Simulation summary

Task: estimate the r2SCAN+D4 result for Ni (nickel) (Fm-3m, cubic).
Answer: mean atomic volume 10.4 Å³ per atom
In experiments on it, the volume is 10.94 Å³/atom (293 K, diffraction).

Q: What does HSEsol give for B3 beryllium telluride?
A: The mean atomic volume is 21.9 Å³ per atom.

Q: What does RPBE give for Pd3Si (Pnma)?
A: The mean atomic volume is 15.2 Å³ per atom.

Task: estimate the r2SCAN0 result for KV2O4(IO3)3 (Ima2, orthorhombic).
Answer: mean atomic volume 14.9 Å³ per atom
As measured, KV2O4(IO3)3 (Ima2) has a volume of 15.30 Å³/atom (293 K, diffraction).

Task: estimate the r2SCAN+D4 result for NaCl-type lanthanum monosulphide.
Answer: mean atomic volume 25.3 Å³ per atom
Experimentally, it has a volume of 25.08 Å³/atom (diffraction).

Task: estimate the DFT (PBEsol) result for AlB2-type scandium diboride (P6/mmm, hexagonal).
Answer: mean atomic volume 9.8 Å³ per atom
Measurements on it find a volume of 10.08 Å³/atom (diffraction).

Task: estimate the optB88-vdW result for beta-NaFeO2-type lithium gallium disulfide.
Answer: mean atomic volume 20.2 Å³ per atom
Measurements on LiGaS2 (Pna21) find a volume of 20.01 Å³/atom (diffraction).

Task: estimate the r2SCAN+rVV10 result for Cs2AgBiBr6 (Fm-3m).
Answer: mean atomic volume 35.5 Å³ per atom

Q: What does r2SCAN+D3 give for M'-yttrium orthotantalate (P2/c, monoclinic)?
A: The mean atomic volume is 12.2 Å³ per atom.
Experimentally, it has a volume of 12.25 Å³/atom (diffraction).

Task: estimate the AM05 result for Na2Ti2Sb2O (I4/mmm, tetragonal).
Answer: mean atomic volume 20.1 Å³ per atom
In experiments on it, the volume is 20.40 Å³/atom (diffraction).

Q: What does r2SCAN+D4 give for K2Te (Fm-3m)?
A: The mean atomic volume is 45.1 Å³ per atom.
As measured, it has a volume of 45.15 Å³/atom (diffraction).

Task: estimate the r2SCAN+D3 result for LuCd4O(BO3)3 (Cm).
Answer: mean atomic volume 11.6 Å³ per atom
Measurements on it find a volume of 11.77 Å³/atom (293 K, diffraction).

Q: What does r2SCANh give for Sm2O3 (C2/m)?
A: The mean atomic volume is 14.9 Å³ per atom.
Experimentally, it has a volume of 14.97 Å³/atom (diffraction).

Task: estimate the optB86b-vdW result for Mo3Sb7 (trimolybdenum heptaantimonide) (Im-3m, cubic).
Answer: mean atomic volume 22.2 Å³ per atom

Q: What does DFT (PBE) give for KY(TeO3)2 (Pnma, orthorhombic)?
A: The mean atomic volume is 18.8 Å³ per atom.
Experiment gives it a volume of 17.39 Å³/atom (298 K, diffraction).

Q: What does hybrid DFT (HSE06) give for fcc aluminium?
A: The mean atomic volume is 16.2 Å³ per atom.
Experimentally, it has a volume of 16.41 Å³/atom (diffraction).

Q: What does r2SCAN+rVV10 give for tetragonal rutile tin(IV) oxide?
A: The mean atomic volume is 12.0 Å³ per atom.
Experiment gives it a volume of 11.91 Å³/atom (diffraction).

Q: What does r2SCAN+D3 give for chalcopyrite AgInSe2 (I-42d)?
A: The mean atomic volume is 27.6 Å³ per atom.
In experiments on it, the volume is 27.27 Å³/atom (diffraction).

Q: What does optB88-vdW give for Hf3Si2 (P4/mbm, tetragonal)?
A: The mean atomic volume is 18.1 Å³ per atom.

Task: estimate the optB88-vdW result for YbFe2O4 (R-3m, rhombohedral).
Answer: mean atomic volume 12.3 Å³ per atom
Measurements on it find a volume of 12.33 Å³/atom (diffraction).

Task: estimate the hybrid DFT (HSE06) result for natisite-type Li2TiGeO5.
Answer: mean atomic volume 10.8 Å³ per atom

Task: estimate the PET-OMATPES (a learned potential that was trained on r2SCAN), at its own relaxed structure and not DFT's result for Sb2O3 (Fd-3m).
Answer: mean atomic volume 17.4 Å³ per atom
In the lab, it shows a volume of 17.10 Å³/atom (diffraction).

Q: What does RPBE give for KDP-type monoammonium arsenate?
A: The mean atomic volume is 10.7 Å³ per atom.
Experimentally, NH6AsO4 (I-42d) has a volume of 9.53 Å³/atom (diffraction).

Q: What does MS2 give for PtS (platinous sulfide) (P42/mmc, tetragonal)?
A: The mean atomic volume is 18.5 Å³ per atom.
As measured, it has a volume of 18.36 Å³/atom (diffraction).

Task: estimate the vdW-DF3-opt2 result for HfAg (P4/nmm, tetragonal).
Answer: mean atomic volume 19.1 Å³ per atom

Task: estimate the DFT (r2SCAN) result for Zn2Mo3O8 (P63mc, hexagonal).
Answer: mean atomic volume 11.0 Å³ per atom
When it is measured, the volume is 11.00 Å³/atom (18 K, diffraction).

Q: What does B3LYP give for Bi12SiO20 (bismuth silicon oxide) (I23, cubic)?
A: The mean atomic volume is 16.8 Å³ per atom.
In experiments on it, the volume is 15.63 Å³/atom (diffraction).

Task: estimate the MS2 result for full-Heusler Co2MnSi.
Answer: mean atomic volume 10.9 Å³ per atom
Measurements on it find a volume of 11.09 Å³/atom (diffraction).

Q: What does vdW-DF-cx give for Eu2O2(SO4) (C2/c)?
A: The mean atomic volume is 12.4 Å³ per atom.
When it is measured, the volume is 12.36 Å³/atom (diffraction).

Q: What does revPBE+D3 give for cubic dimagnesium stannide?
A: The mean atomic volume is 24.8 Å³ per atom.
In the lab, it shows a volume of 25.73 Å³/atom (diffraction).

Q: What does r2SCAN+rVV10 give for sphalerite-type copper monofluoride?
A: The mean atomic volume is 13.4 Å³ per atom.

Q: What does RPBE give for GdPd3 (Pm-3m, cubic)?
A: The mean atomic volume is 18.4 Å³ per atom.
In the lab, it shows a volume of 16.98 Å³/atom (diffraction).